* CdHg3S2SeTe (Imm2, orthorhombic): Stillinger-Weber (force field) volume 28 Å³ per atom
* Cu2GeS2Se (Imm2, orthorhombic): r²SCAN volume 19 Å³ per atom
* Co5MoRuTa (Amm2, orthorhombic): MACE-MPA-0 (machine-learned potential) volume 12 Å³ per atom
* Ge2IrLaSi (I4mm, tetragonal): r2SCAN+SOC volume 19 Å³ per atom
* hexagonal Na3P: PBEsol volume 23 Å³ per atom; vs measured: volume = 23.32 Å³/atom (165 K, diffraction)
* BiO6Sb2Y6 (Fmmm, orthorhombic): PBEsol (remark: doubtful: it relaxed to a cell whose proportions differ from the given one's by over 8%) volume 19 Å³ per atom
* NbSe4W (Pmma, orthorhombic): r2SCAN+D3(BJ) volume 21 Å³ per atom
* Bi2Hg (P-3m1, trigonal): PBEsol (remark: doubtful: it relaxed to a cell whose proportions differ from the given one's by over 8%) volume 31 Å³ per atom
* BaO3Sn2 (Cmcm, orthorhombic): SCAN volume 21 Å³ per atom
* CdHg3S2Te2 (Amm2, orthorhombic): PET-MAD-S 1.6 (machine-learned potential) volume 30 Å³ per atom
* Ba6PdAg5 (Cmmm): r2SCAN+D3(BJ)-ATM volume 32 Å³ per atom
* Hf6In2N (Fm-3m): PBEsol volume 19 Å³ per atom
* Cu3AuIn5Sn3 (Cm): HSE06 volume 22 Å³ per atom
* M-YTaO4 (C2/c): PBEsol volume 12 Å³ per atom; vs measured: YTaO4 (P2/c): volume = 12.21 Å³/atom (diffraction)
* CdHgMgPbSe4 (I-4, tetragonal): PET-OMat-S (machine-learned potential) volume 32 Å³ per atom
* ZnGaAsS (R3m): HSE06 volume 22 Å³ per atom
* Au8Pd2Y (C2/m, monoclinic): PBEsol volume 17 Å³ per atom
* Al2CoIr (P4/mmm, tetragonal): r²SCAN volume 12 Å³ per atom
* Cu2Ni4Pd (Cm, monoclinic): PBEsol volume 11 Å³ per atom
* BiCdO3 (R3, rhombohedral): r²SCAN volume 14 Å³ per atom
* C2S2YZr3 (P3m1, trigonal): r²SCAN volume 16 Å³ per atom
* Ag3Cd2CuGe2S2Te6 (P1, triclinic): r²SCAN volume 29 Å³ per atom
* AuNZr3 (Pm-3m, cubic): PBEsol volume 17 Å³ per atom
* S5SeW3 (Cm, monoclinic): GFN1-xTB (tight binding) (remark: doubtful: it relaxed to a cell whose proportions differ from the given one's by over 8%) volume 17 Å³ per atom
* Au6LuY (Pmm2, orthorhombic): r2SCAN+rVV10 volume 19 Å³ per atom
* FeInO8Ta2 (Cm, monoclinic): r²SCAN volume 14 Å³ per atom
* NiRu2Y3 (P4/mmm, tetragonal): PET-OMat-S (machine-learned potential) volume 20 Å³ per atom
* Ti5Pd (Cmmm): r²SCAN volume 16 Å³ per atom
* KNaO (Cmmm, orthorhombic): HSE06 volume 21 Å³ per atom
* Al2BaGa2O7 (P63/m, hexagonal): HISS volume 12 Å³ per atom
* Cd4Se3Te (P-43m, cubic): PBEsol volume 29 Å³ per atom
* Hf3S2Se3TaTe3 (Pm, monoclinic): LDA volume 24 Å³ per atom